| crystal | space group | system | theory | remark | result | expt. |
|---|---|---|---|---|---|---|
| monoclinic RbTaO3 | - | - | r2SCAN | - | depth of the electron polaron state below the conduction band minimum 1.19 eV; energy gain on self-trapping of an excess electron 0.36 eV | - |
| olivine-type NaSmGeO4 | - | (101) slab | r2SCAN | - | E_surf 1.01 J m⁻² | - |
| Cu2 F5 Li1 | No. 63 | - | r2SCAN | - | elongation of the equilibrium crystal shape 1.2; flatness of the equilibrium crystal habit 1.15; Wulff area ratio A_{hkl}/A_total for the dominant form 39 %; average surface energy of the equilibrium crystal shape 0.357 J m⁻²; formation energy at a particle size of 5 nm -2.084 eV/atom; degree of sphericity of the equilibrium crystal habit 0.92 | - |
| Ga5 Pd1 Tm1 | No. 123 | (112) slab | r2SCAN | - | E_surf 0.92 J m⁻² | - |
| Be1 Hg4 Se5 | No. 82 | - | HSE06+D3 | - | heat of formation -0.39 eV/atom | - |
| As1 Te1 | No. 225 | - | r2SCAN | - | D_calc 6.55 g cm⁻³; formation energy with respect to competing phases 152 meV atom⁻¹; cohesive energy E_c 2.42 eV/atom; density of states at the Fermi level 0.48 per eV per atom | - |
| Y2PdIn | Fm-3m | (111) surface | r2SCAN | - | E_surf 1.01 J m⁻² | - |
| RhTe7Se32 | P1 | (20-1) surface | r²SCAN+rVV10 | perhaps lowered by a distortion | E_surf 0.23 J m⁻² | - |
| Cr1 Mg1 N2 | No. 166 | - | r²SCAN+rVV10 | - | heat of formation -0.92 eV/atom | - |
| As1 La5 S4 | No. 139 | - | r²SCAN+rVV10 | - | atomic volume 26.1 Å³ per atom | - |
| Hf5 Si4 | No. 92 | S interstitial | r2SCAN | - | S binding energy (one added atom) -0.38 eV; excess volume of the cell with one added S atom over the pristine cell 17.7 Å3; change in total magnetization of the cell upon insertion of one S atom 0.00 μ_B | - |
| antiperovskite Ca3PbO | No. 221 | (211) slab | r²SCAN+rVV10 | - | E_surf 1.08 J m⁻² | - |
| Ba1 La7 Mg5 Nb3 O24 | No. 1 | - | HSE06 | - | optical dielectric constant 4.27; wavenumber of the lowest optical phonon at the Γ point 56 1/cm; highest phonon frequency at Γ with the non-analytical term correction 790 1/cm | - |
| Cu1 K1 O1 | No. 139 | - | HSE06 | - | atomic volume 20.1 Å³ per atom | volume = 19.82 Å³/atom (diffraction) |
| Al1 Ga2 Ti1 | No. 123 | - | r2SCAN | - | K_0 111 GPa | - |
| Cs1 Cu2 Nb1 Te4 | No. 33 | - | r²SCAN+rVV10 | - | K_0 21 GPa | - |
| filled skutterudite CeRu4Sb12 | - | - | PBEsol | - | atomic volume 23.3 Å³ per atom | - |
| rock-salt BaO | Fm-3m | - | a search for surface states (r²SCAN) | - | calculated energy depth to which empty surface states extend into the bandgap 0.00 eV; calculated extent of occupied surface states into the band gap 0.00 eV; calculated portion of the bandgap spanned by surface states 0.00 eV | - |
| Ge1 Nd1 Ni1 | No. 62 | neutral Ni monovacancy | r2SCAN | 4f moments left out | vacancy-induced change in total magnetic moment 0.00 μ_B | - |
| I3 Y2 | No. 12 | - | HSE06 | - | calculated E_g^dir 1.06 eV; calculated band gap with SOC 0.88 eV | - |
| Au4 Pd7 Y1 | No. 2 | - | r2SCAN | - | D_calc 13.57 g cm⁻³; formation energy with respect to competing phases 13 meV atom⁻¹; cohesive energy E_c 4.23 eV/atom; density of states at the Fermi level 0.30 per eV per atom | - |
| Co1 Dy1 Mg1 | No. 63 | - | r2SCAN | - | atomic volume 21.7 Å³ per atom | - |
| In2 N2 Ti3 Zr1 | No. 156 | (0001) slab | r2SCAN | - | E_surf 1.88 J m⁻² | - |
| Ge15 Hf1 O48 Sr16 | No. 225 | - | r²SCANh | - | calculated band gap with SOC 2.39 eV; D_calc 6.45 g cm⁻³; formation energy with respect to competing phases 74 meV atom⁻¹ | - |
| Ba1 Ca1 Sn1 | No. 62 | - | derived from HSE06, and from the study of doping limits (r²SCAN+rVV10, against HSE06's band edges) | - | energy difference between the n-type and p-type doping limits 1.99 eV | - |
| Lu1 O6 Pb2 Ta1 | No. 87 | (110) slab | HSE06, as a correction to r²SCAN | from the mean of two faces 0.5 eV apart; about 0.7 eV more on a face of like energy; the crystal distorts in a learned potential | depth of the HSE06 conduction band minimum below the vacuum level 2.19 eV; ionization energy of the lowest-energy surface (HSE06) 5.31 eV | - |
| Fe6ZnInN2 | Fm-3m | - | PBEsol | - | calculated bandgap energy 0.00 eV | - |
| C54 TiGe2 | No. 70 | (111) slab | r²SCAN+rVV10 | - | E_surf 1.50 J m⁻² | - |
| NiAs-type RhBi | - | (10-11) slab | the study of adsorption in HSE06 (starting from r²SCAN's structures) | - | ΔE_H* (HSE06) -0.21 eV; energy of adsorption of CO from the Heyd–Scuseria–Ernzerhof (HSE06) functional -1.542 eV; HSE06 adsorption energy of H relative to that of CO 1.33 eV | - |
| Ge1 O3 Sr1 | No. 221 | - | r²SCANh | - | calculated bandgap energy 1.98 eV | band gap = 2.7 eV (cubic perovskite) |
| Ge1 N1 Zr3 | No. 63 | (130) slab | r2SCAN | - | adsorption energy of the undissociated H2 molecule with the r²SCAN meta-GGA -0.36 eV | - |
| Al16 Rh7 Zr6 | No. 225 | (111) slab | r2SCAN | - | H adsorption energy (r2SCAN) -1.431 eV; CO adsorption energy (r2SCAN) -3.16 eV; r2SCAN adsorption energy of H relative to that of CO 1.73 eV | - |